First-principles data

[PBEsol on HSE06 bands+SOC] 3R-MoSe2 (remark: doubtful: the differences between the cells may be largely numerical noise or rounding): μh along c at room temperature = 119.1 cm²/(V s), hole mobility perpendicular to the strained plane at room temperature = 119.1 cm²/(V s)
[optB86b-vdW] orthorhombic Au2Pd3Ti [Cmmm, #65]: average DOS within approximately ±0.2 eV of the Fermi level = 0.482 states/eV per atom
[DFT (r2SCAN)] Sc3ZnN [P63/m]: average DOS within approximately ±0.2 eV of the Fermi level = 0.335 states/eV per atom
[DFT (r2SCAN)] orthorhombic SnCd2Se2S2 [Fmm2, #42] (remark: without LO-TO splitting): top zone-centre optical mode = 337 cm^-1
[B3PW91] InAlPSb [Pmm2], at 0.5 GPa: calculated minimum direct band gap = 1.272 eV
[rMS-RPBEl] SrLaGe4 [I-4m2]: average DOS within approximately ±0.2 eV of the Fermi level = 0.406 states/eV per atom
[DFT (PBEsol)] tetragonal PbGeTe4 [I422, #97], under biaxial strain of +0.5% in the (001) plane: lowest zone-centre optic mode frequency (negative when imaginary) = -89.88 cm^-1
[MACE-MPA-0+D3(BJ) (machine-learned potential)] monoclinic NbCuO3 [C2/m, #12], under biaxial strain of -2% in the (001) plane (remark: without LO-TO splitting): top zone-centre optical mode = 866 cm^-1
[DFT (PBEsol)] tetragonal AgRh2Y3 [P4/mmm, #123], under biaxial strain of +0.75% in the (001) plane: strain perpendicular to the (001) plane = -0.974 %
[DFT (r2SCAN)] monoclinic In4NSbPAs [Cm, #8] (remark: without LO-TO splitting): top zone-centre optical mode = 494 cm^-1
[HSE06+D3] monoclinic C2BiO3 [C2/m, #12], under biaxial strain of -1.6% in the (100) plane (remark: without LO-TO splitting): top zone-centre optical mode = 1895 cm^-1
[DFT (PBEsol)] rhombohedral Rh5Mg [R32, #155], under biaxial strain of +2.4% in the (0001) plane (remark: without LO-TO splitting): top zone-centre optical mode = 339 cm^-1
[DFT (r2SCAN)] Zr2TiRh9 [P-3m1]: density = 10.83 g/cm3, mean nearest-neighbour distance = 2.716 Å, lattice parameter along the a axis = 5.510 Å, unit-cell parameter c = 6.742 Å, ⟨d⟩ from the Zr site to its 12 NNs = 2.768 Å
[DFT (r2SCAN)] Mg2SSe [P-4m2], +1.5% biaxial strain in the (100) plane: unit-cell parameter c = 5.874 Å, density = 2.679 g/cm3, mean nearest-neighbour distance = 2.500 Å, shortest center-to-vertex distance in the S coordination polyhedron = 2.475 Å, longest center-to-vertex distance in the S coordination polyhedron = 2.490 Å, strain perpendicular to the (100) plane = -1.245 %
[evGW0@r2SCAN] Zn4As2IBr [I-4], +0.8% biaxial strain in the (100) plane: calculated minimum direct band gap = 2.460 eV
[r2SCAN+D3(BJ)] delta-GaSe [P63mc, #186], uniaxial strain ε = -1% along [1-100]: strain energy = 0.742 meV atom⁻¹, axial stress under uniaxial loading (tensile positive) = -0.971 GPa
[HSE06+D3(BJ)] Al4Se3SH4 [P1] (remark: doubtful: the cell and its end members may not have kept one structure): energy relative to the composition-weighted average of AlSeH and AlSH in their P1 forms = 3.315 meV atom⁻¹
[r2SCAN+rVV10] BaGe2F6 [Immm]: volume per atom = 16 Å3/atom
[DFT (r2SCAN)] HfGe5N8 [F-43m]: static εr = 17
[DFT-LDA] tetragonal AgNiMg2 [P4/mmm, #123]: ΔEf = -0.2 eV atom⁻¹
[DFT (r2SCAN)] tetragonal CdHgC4N4S4 [I-4, #82], uniaxial strain ε = -3% along [100]: volume per atom = 20 Å3/atom
[PBEsol+D3] SrPbF4 [R-3m]: mh* (harmonic average over directions) = 4.707 m_e
[r2SCAN+rVV10] tetragonal InPdMg2 [P4/mmm, #123]: volume per atom = 18 Å3/atom
[DFT (r2SCAN)] monoclinic Al4GaInPd4 [C2/m, #12]: lowest zone-centre optic mode frequency (negative when imaginary) = 59.45 cm^-1
[vdW-DF2] orthorhombic Al2GaScN4 [Pmm2, #25], (001)-plane biaxial strain: +4.5%, cell clamped out of plane: calculated minimum direct band gap = 2.428 eV
[r2SCAN+rVV10] trigonal Hf2SSe2Te [P3m1, #156]: ΔEf = -1.5 eV atom⁻¹
[DFT (PBEsol)] orthorhombic TaSi2 [Cmcm, #63]: volume per atom = 15 Å3/atom; vs expt.: TaSi2 (P6422): volume 14.47 Å³/atom (diffraction)
[DFT (r2SCAN)] tetragonal AlSr2O3H [I4mm, #107], under biaxial strain of +1.5% in the (110) plane: volume per atom = 13 Å3/atom
[SCAN] GaAlN2 [R3m]: volume per atom = 11 Å3/atom
[hybrid DFT (HSE06)] eta-Ti3N2 [R-3m], at 20 GPa: average DOS within approximately ±0.2 eV of the Fermi level = 0.238 states/eV per atom
[rVV10] TeI3 [Cm], on the lattice of TeBr3 (remark: without LO-TO splitting): top zone-centre optical mode = 183 cm^-1
[BEEF-vdW] ZnAl3 [P-6m2]: volume per atom = 16 Å3/atom